First-principles data

At the WC level, Y₂LuLaO₆ (Pm, #6) (-1% strain applied along the [010] axis) (remark: doubtful) shows a me* of 0.96 m₀.

According to LAK, PtTiZr₂Si₄ (Pm, #6) (remark: doubtful: it includes the strain energy of another functional's geometry) has an E_f of -0.6 eV/atom.

According to MACE-MPA-0 (machine-learned potential), CoPd3 (Pm-3m) has a longitudinal acoustic velocity (polycrystalline average) of 4.829 km s⁻¹, a shear sound speed (polycrystalline) of 2.548 km s⁻¹ and a Debye temperature from elastic constants of 347.1 K.

At the PET-MAD-S 1.6 (machine-learned potential) level, Cu₃SbS₄ (I4̄3m, #217) shows an E_f of 0.2 eV/atom. Measurements on Cu3SbS4 (I-42m) find a formation enthalpy of -248 kJ/mol (powder, 298 K, EMF).

According to GGA-PBEsol, SnCuAg₂ (Fm3̄m, #225) has a V/N of 17 Å^3/atom.

According to vdW-DF, rhombohedral Al₄C₃ (R3̄m, #166) (+3% (0001) biaxial strain) has a V/N of 13 Å^3/atom. In experiments on unstrained Al4C3 (R-3m), the volume is 11.42 Å³/atom (diffraction).

At the TPSS level, Mo₂O₃S₃ (C2/m, #12) (7.5 GPa) shows an electronic density of states near the Fermi level (within about 0.2 eV) of 0.311 states/eV per atom.

According to LAK, FeB-type HfSi (Pnma) (+1% uniaxial strain along [100]) has an electronic density of states near the Fermi level (within about 0.2 eV) of 0.199 states/eV per atom.

According to GGA-PBE, MgCN₂ (R3̄m, #166) has a D_calc of 2.395 g/cm3, a mean nearest-neighbour distance of 1.479 Å, a lattice parameter a of 3.298 Å, a lattice parameter c of 14.20 Å and an average distance from the Mg site to its 6 nearest neighbors of 2.217 Å. Experimentally, it has a = 3.273, c = 14.128 Å (powder X-ray diffraction).

At the PBE+D3(BJ) level, Sn₃S₅Se (P3m1, #156) (+3% strain along [0001], no Poisson relaxation) shows a mean nearest-neighbour distance of 2.602 Å, a shortest center-to-vertex distance in the Se coordination polyhedron of 2.686 Å and a longest Se–neighbour distance in the first coordination sphere of 2.686 Å.

At the GGA-PBE level, In₆Au₆Zr₃Hf (I4̄2m, #121) ((001) plane strained biaxially by -2.4%, remaining dimensions unchanged) shows a mean nearest-neighbour distance of 2.968 Å, a shortest center-to-vertex distance in the In coordination polyhedron of 2.962 Å and a longest In–neighbour distance in the first coordination sphere of 3.082 Å.

According to GGA-PBEsol, LaSiGeTaO₈ (I4̄m2, #119) (+1.5% (100) biaxial strain) (remark: doubtful) has a harmonic average of the effective mass of holes over crystal directions of 0.860 m₀ and a strain energy of 7.238 meV per atom.